Computed values

AlNa₃P₂ (C2/c), under biaxial strain of -4.5% in the (001) plane, other dimensions fixed | PBEsol (remark: doubtful: it relaxed to a cell whose proportions differ from the given one's by over 8%) | computed smallest direct gap: 1.891 eV
PdGe (F-43m) | PET-OMat-S (machine-learned potential) | volume: 22.5 Å³/atom; vs measured: PdGe (Pnma): volume = 15.75 Å³/atom (diffraction)
ZrSi₂N₄ (R3m) | PBEsol | formation energy: -1.02 eV/atom
SnGeO₄ (Cmmm) | rev-vdW-DF2 | computed band gap: 0.43 eV
Ru₂Sr₃O₇ (I4/mmm), under uniaxial strain of -1.2% in the [001] direction | MACE-MPA-0 (machine-learned potential) | volume: 13.5 Å³/atom; vs measured: unstrained Ru2Sr3O7 (I4/mmm): volume = 12.96 Å³/atom (diffraction)
TaTiTe₄ (P-3m1) | r²SCAN+rVV10 | formation energy: -0.61 eV/atom
Fe₆LiGe₄ (R-3m), (0001) biaxial strain, ε = +1.5% | PBEsol | lattice constant a: 5.035 Å | lattice constant c: 19.00 Å | density: 7.555 g/cm³ | mean distance to the nearest neighbour: 2.435 Å | shortest distance from Li to its first shell of neighbours: 2.414 Å | longest distance from Li to its first shell of neighbours: 2.414 Å; vs measured: unstrained Fe6LiGe4 (monoclinic, C2/m): density = 7.1 g/cm³ (directly measured, not X-ray density); unstrained Fe6LiGe4 (rhombohedral, R-3m): a = 5.045, c = 19.66 Å (hexagonal axes)
rock-salt VN (Fm-3m) | PBEsol | density of states within about 0.2 eV of the Fermi level: 0.825 states/eV per atom | mean Fermi velocity: 4.537 10⁵ m/s
Ta₂LiKO₆ (Pmm2), under uniaxial strain of +1.6% in the [010] direction | PBE0@PBE | computed band gap: 4.58 eV
DyTbVB2 (Pnma) | PBE | lattice constant a: 6.734 Å | lattice constant b: 5.217 Å | lattice constant c: 10.52 Å
SnCuAu₂ (P2₁/m) | PET-MAD-S 1.6 (machine-learned potential) | volume: 17.8 Å³/atom
ZrNbN2 (P4/mmm) | r2SCAN | volume: 11.4 Å³/atom
CdZrCSe (P3m1), -1% uniaxial strain along [0001] | PBE | mean transverse strain: 0.150 %
Sb₅Ga₂N₇ (R3m) | LDA (remark: doubtful: it includes the strain energy of another functional's geometry) | formation energy: 0.30 eV/atom
Ga₇P₄As₂Sb (Cm) | SevenNet-l3i5 (machine-learned potential) | elastic Debye temperature: 316.8 K
Bi₂Te₃ (R-3m) | GFN1-xTB (tight binding) (remark: without LO-TO splitting) | highest zone-center phonon frequency: 176 cm-1; vs measured: highest zone-centre phonon = 134 cm⁻¹ (tetradymite, Raman spectroscopy)
Be3MnAu3Li (R3) | PET-OMat-S (machine-learned potential) | formation energy: -0.12 eV/atom
InBiSeTe₂, sheet | PBE | lattice constant a: 4.283 Å | mean distance to the nearest neighbour: 2.985 Å | height between the outermost atoms: 6.960 Å
CrSmGe (Pnma) | PBE | lattice constant a: 7.232 Å | lattice constant b: 4.166 Å | lattice constant c: 8.392 Å
SnNbBa₂O₆ (P4/mmm), 10 GPa | SevenNet-l3i5 (machine-learned potential) | volume: 13.8 Å³/atom
TiNbSr₂O₆ (P4/mmm), (001) biaxial strain, ε = +0.5% | PBEsol | density of states within about 0.2 eV of the Fermi level: 0.211 states/eV per atom | energy relative to the unstrained cell: 0.771 meV/atom | mean in-plane stress, positive in tension: 1.988 GPa
CoNiI4 (C2/m), +3% biaxial strain in the (100) plane | rev-vdW-DF2 | longest distance from Co to its first shell of neighbours: 2.714 Å | strain normal to the (100) plane: -1.689 %
L11 PtCu (R-3m) | PBEsol | formation energy: -0.15 eV/atom
CuSb₄AlTe₈ (C2/m), under uniaxial strain of +1% in the [010] direction | LDA | volume: 28.0 Å³/atom
gamma-Mg₂SiO₄, [001]–[110] shear strain: +1.8% | r²SCAN+D4 | energy relative to the unstrained cell: 1.327 meV/atom | shear stress: 2.540 GPa
InScO₃ (R3c), (10-10) biaxial strain, ε = -1.5% | PBE | computed band gap: 2.95 eV
AlGaIn₂As₄ (Pm), (100) biaxial strain, ε = +1.5% | LAK | computed band gap: 0.61 eV
W₄TaC₅ (P-6m2) | MACE-MPA-0 (machine-learned potential) | formation energy: -0.15 eV/atom
BiSbSe2Te (R3m), -0.75% biaxial strain in the (0001) plane | PET-OMat-S+D3(BJ) (machine-learned potential) | volume: 29.0 Å³/atom
Ru₂CaSrO₆ (I-42m), (001) biaxial strain, ε = -2.4% | PBE | strain normal to the (001) plane: 1.934 %
L12 LaPb3 (Pm-3m) | PBE | volume: 30.8 Å³/atom; vs measured: volume = 30.16 Å³/atom (diffraction)
AlBNP (P3m1), (0001) biaxial strain, ε = -3% | PBEsol | strain normal to the (0001) plane: 0.936 %